Calculated properties

At the HSE06 level, Be1 Mg1 O2 (P3m1) shows a theoretical band gap of 5.5 eV.

At the PBE0@PBE level, ordered Ge0.75Si0.25O2 (P2) shows a theoretical band gap of 5.3 eV.

According to PBEsol, N1 Zr3 (R-3c) has a theoretical band gap of 0.0 eV.

At the GW (G₀W₀@PBE) level, cubic Li3Bi (Fm-3m) ((001) in-plane biaxial strain of +2.4%, no out-of-plane cell relaxation) shows a theoretical band gap of 0.8 eV. Measurements on unstrained Li3Bi (Fm-3m) find a band gap of 0.7 eV (thermal gap).

According to HSE06@PBE, O6 Si2 Sn1 (C222) (ε_biax = +1.6% in the (001) plane) has a theoretical band gap of 5.2 eV.

At the HSE06@PBE level, wurtzite Si0.5Ge0.5 shows a theoretical band gap of 1.0 eV. In the lab, Si0.5Ge0.5 (alloy, amorphous) shows an optical gap of 1.43 eV (film, hydrogenated a-Si,Ge:H, about 50 at.% Ge, magnetron sputtered, Tauc plot).

At the GLLB-SC level, ordered In0.25Sc0.75N (Pmm2) ((001) in-plane biaxial strain of +3%, no out-of-plane cell relaxation) shows a theoretical band gap of 2.4 eV.

According to r2SCAN, Al1 Ga1 In2 O6 (P-6m2) (shear strain of +3% between the [0001] and [11-20] directions) has a theoretical band gap of 2.2 eV.

According to LDA, Cr1 Pt1 Te4 (P2/m) has a theoretical band gap of 0.0 eV.

According to GLLB-SC, F10 Hf1 Sn3 (Pmmm) has a theoretical band gap of 4.2 eV.

According to LDA, RhPt2Pd2Au3 (P2/m) (-1% biaxial strain in the (001) plane) has a theoretical band gap of 0.0 eV.

At the PBEsol level, a 2D slab of Cl2 N2 Sn1 Zr1 shows a theoretical band gap of 1.3 eV.

At the rSCAN level, InAlO3 (P63/mmc) (+0.5% biaxial strain in the (0001) plane) shows a theoretical band gap of 2.9 eV.

At the HSE06 level, Cd1 Se1 Te1 Zn1 (R3m) shows a theoretical band gap of 0.9 eV.

At the HSE06@PBE level, GaAlN2 (P3m1) shows a theoretical band gap of 3.9 eV.

At the HSE06@PBE level, a sheet of Sn3PbO4 (+1.6% uniaxial strain in its plane, at right angles to a shortest lattice vector, other dimensions held) shows a theoretical band gap of 3.6 eV.

According to PBE, 6H-SiC has a theoretical band gap of 2.0 eV. As measured, SiC (P63mc) has a band gap of 2.86 eV (6H, 298 K, indirect).

According to r2SCAN, ordered In0.75Ga0.25P (P3m1) (+2% uniaxial strain parallel to [1-100]) has a theoretical band gap of 0.6 eV. Measurements on In0.75Ga0.25P (P63mc) find a band gap of 1.6 eV (nanostructure, 10 K, photoluminescence assigned to band-to-band emission).

At the WC level, W3MoS4Se4 (Pmm2) shows a theoretical band gap of 0.7 eV.

According to vdW-DF, Y4MgZnSe8 (F-43m) (at 0.5 GPa) has a theoretical band gap of 0.9 eV.

At the HSE06 level, N2 O1 Si1 Zr1 (Cm) shows a theoretical band gap of 4.1 eV.

According to RPBE, ordered Mg0.5Zn0.5O (R3m) (ε_biax = +1.2% in the (0001) plane) has a theoretical band gap of 1.6 eV. In experiments on Mg0.5Zn0.5O (alloy), the band gap is 4.5 eV (film, metastable solid solution).

According to PBE0@PBE, Mg2GaAl3O8 (Cm) has a theoretical band gap of 5.8 eV.

According to PBEsol, Sn2MgO3 (P4/nmm) has a theoretical band gap of 1.1 eV.

According to r2SCAN, Au1 Ce1 Sn1 (P63mc) has a theoretical band gap of 0.0 eV.

At the PBEsol level, Ba1 O9 Sn3 Sr2 (P4/mmm) (fixed BaSr2Ti3O9 cell) shows a theoretical band gap of 2.8 eV.

At the PBE level, Ni3 Sb2 Sn2 (C2/m) (-1.5% uniaxial strain parallel to [001]) shows a theoretical band gap of 0.0 eV.

According to PBE+D3(BJ), S1 Se1 W1 (P-6m2) has a theoretical band gap of 0.6 eV. Measurements on S1 Se1 W1 (P3m1) find an optical gap of 1.89 eV (film, 1 layer, 4 K, reflectance contrast and photoluminescence).

According to PBE0@PBE, Pt1 S4 Zr1 (C2/m) (+1.6% [001] uniaxial strain, lateral dimensions fixed) has a theoretical band gap of 1.8 eV.

At the rev-vdW-DF2 level, ordered Sc0.5Ga0.5N (P-6m2) shows a theoretical band gap of 0.4 eV.

At the GW (G₀W₀@PBE) level, macedonite (PbTiO3) (+3% uniaxial strain parallel to [001]) shows a theoretical band gap of 3.4 eV.

At the LAK level, In3GaPAs3 (R3m) (-3% uniaxial strain along [11-20]) shows a theoretical band gap of 0.3 eV.